Computed values

NaCl-type InTe, at 1.5 GPa by LDA => volume per atom 28 Å^3/atom [measured: InTe (Fm-3m) at ambient pressure: volume 29.22 Å³/atom (diffraction)]